DFT results

Q: What does r²SCAN+rVV10 give for hexagonal CsSc16Te20 (P-6m2, #187)?
A: The modulus of rigidity (G) is 12 GPa and the E-modulus is 31 GPa.

Task: estimate the r2SCAN meta-GGA result for trigonal Cs2NaGdH2F4 (P-3m1, #164).
Answer: cell volume per atom 19 Å³ per atom

Q: What does r2SCAN meta-GGA give for orthorhombic LuCoSi (Pnma, #62)?
A: The bulk modulus K is 121 GPa.

As measured, GaAs (F-43m) has a volume of 22.59 Å³/atom (diffraction).
Q: What does r2SCAN meta-GGA give for GaAs?
A: The cell volume per atom is 23 Å³ per atom.

Task: estimate the HSE06 hybrid DFT result for triclinic Ca3Ni2GeSi3O15 (P-1, #2).
Answer: calculated energy gap 1.5 eV

Task: estimate the r²SCAN+rVV10 result for LiAl2O2N (Cmc21).
Answer: E_ST (hole) 0.05 eV and position of the hole polaron level relative to the valence band edge 0.72 eV

Q: What does G0W0 with the Bethe-Salpeter equation (from r²SCAN) give for Ca2Ti3O8 (C2/m) (remark: estimated for the indirect exciton, with the direct one at 4.21 eV)?
A: The calculated E_g^opt (G0W0+BSE) is 4.03 eV.

Q: What does DD-r²SCANH give for orthorhombic Be2BPN4 (C222_1, #20)?
A: The calculated energy gap is 7.1 eV.

Task: estimate the r2SCAN meta-GGA result for a (0001)-oriented surface of rhombohedral Sc2Pd6B (R-3m, #166).
Answer: surface energy 1.4 J/m2

As measured, AgVO3 (orthorhombic) has a density of 5200 kg/m³.
Q: What does r²SCAN+U give for rhombohedral AgVO3 (R3m, #160)?
A: The density is 6.12 g/cm³ and the energy above the lowest-energy combination of other phases is 104 meV per atom.

Q: What does DFT (PBEsol) give for a (01-14)-oriented surface of trigonal Ba6AgS5 (P-3m1, #164)?
A: The WF is 2.2 eV.

Task: estimate the DFT (PBEsol) result for monoclinic CsTi3O6 (C2/m, #12).
Answer: Wulff-averaged surface energy 0.48 J/m2, relative area of the most exposed facet family in the Wulff construction 41 %, flatness of the minimum-surface-energy crystal shape 2.21, particle elongation (Gibbs–Wulff construction) 1.31, Wadell sphericity of the Wulff polyhedron 0.79 and 5 nm particle formation energy -2.877 eV atom⁻¹

Q: What does r2SCAN meta-GGA give for a (001)-oriented surface of monoclinic PdAuBi3 (Pm, #6) (slab: large)?
A: The H adsorption energy (r2SCAN) is 0.28 eV, the CO adsorption energy (r2SCAN) is -0.75 eV and the difference in adsorption energy (H minus CO) at the r2SCAN level is 1.03 eV.

Task: estimate the r²SCAN, of the electrons alone, at long wavelengths result for monoclinic BaTb2O4 (C2/m, #12).
Answer: refractive index 2.019 and linear birefringence 0.042

Q: What does r²SCAN+rVV10, against HSE06's band edges give for Si-site B in orthorhombic SiS2 (Ibam, #72) (remark: relaxed again to an a axis 13% shorter than its try's)?
A: The acceptor level above the VBM is 1.47 eV and the depth of the deepest CTL from the closest band edge is 1.47 eV.

Task: estimate the r2SCAN meta-GGA result for a neutral vacant O site in monoclinic SrNb2O6.
Answer: vacancy-induced change in total magnetic moment 0.33 μ_B

Q: What does r2SCAN meta-GGA give for orthorhombic SrYScO4 (Pnma, #62)?
A: The modulus of rigidity (G) is 76 GPa and the E-modulus is 192 GPa.

Task: estimate the r2SCAN meta-GGA result for the (0001) surface of KIr3O6 (P63/m).
Answer: WF 2.2 eV

Task: estimate the HSE06, as a correction to r²SCAN result for the (001) surface of Tl3Lu2AlCl18 (P21212).
Answer: ionisation energy calculated with HSE06 9.30 eV and HSE06 electron affinity 6.74 eV

Task: estimate the HSEsol result for tetragonal ZrTaRu2 (P4/mmm, #123).
Answer: cell volume per atom 16 Å³ per atom

Task: estimate the r2SCAN meta-GGA result for tetragonal CsSiTe2 (P4_2/nmc, #137).
Answer: magnetic moment per atom 0.0 Bohr magnetons per atom

Q: What does r2SCAN meta-GGA give for NaMo2O5 (C2/m)?
A: The magnetic moment per atom is 0.0 Bohr magnetons per atom.

Q: What does r2SCAN meta-GGA give for monoclinic Zr20Sb12N3Te (C2/m, #12) (spin-unpolarized)?
A: The cell volume per atom is 21 Å³ per atom.

Task: estimate the the study of adsorption in HSE06+D4 (starting from r²SCAN's structures) result for the (201) surface of YAu3 (Pmmn).
Answer: O* adsorption energy ΔE_ads (hybrid DFT, HSE06+D4) 0.62 eV

Q: What does r2SCAN meta-GGA give for a (20-1)-oriented surface of monoclinic Ba24RhSb5I30 (C2/m, #12)?
A: The surface energy is 0.2 J/m2.

Task: estimate the r2SCAN meta-GGA result for a neutral Sr vacancy in SrPu2O4 (Pnma) (Sr-rich).
Answer: defect formation energy 1.8 eV

Q: What does r2SCAN meta-GGA give for monoclinic IrPd11Au4Sn12Sb4 (Cm, #8)?
A: The magnetic moment per atom is 0.0 Bohr magnetons per atom.

Q: What does r2SCAN meta-GGA give for rhombohedral LuTa3Re3Os (R-3m, #166)?
A: The modulus of rigidity (G) is 127 GPa and the E-modulus is 327 GPa.

Q: What does HSE06 hybrid DFT give for trigonal LaBiGeO6 (P312, #149)?
A: The calculated E_g (direct) is 3.71 eV.

Q: What does DD-RSH-CAM with spin-orbit coupling give for hexagonal NaGeN (P6_3mc, #186)?
A: The calculated lowest direct band-to-band transition energy minus band gap in DD-RSH-CAM is 0.33 eV.

Task: estimate the HSE06 hybrid DFT result for trigonal HfZr2Se6 (P-3m1, #164).
Answer: calculated E_g (direct) 1.84 eV and calculated E_g^SOC 0.87 eV

Q: What does r2SCAN meta-GGA give for rhombohedral Sc2SbTe (R-3m, #166)?
A: The modulus of rigidity (G) is 40 GPa and the E-modulus is 101 GPa.